First-principles data

With GGA-PBE, we obtain for C4FeZn3 (space group Immm) (at 12 GPa) a theoretical bandgap of 0.00 eV.

With GGA-PBEsol, we obtain for Cd3SeTe2 (space group I-4m2) a hole eff. mass (directional harmonic avg.) of 0.124 m_e.

Calculations on GeO8Zr3 (space group I-42m) (-0.8% biaxial strain parallel to (001)) with PET-OMat-S (machine-learned potential) yield an atomic volume of 11.1 Å^3/atom. Experimentally, unstrained GeO8Zr3 (I-42m) has a volume of 10.91 Å³/atom (diffraction).

With GGA-PBEsol, we obtain for S2Se2VW (space group P-6m2) a magnetization M of 0.11 μB/atom.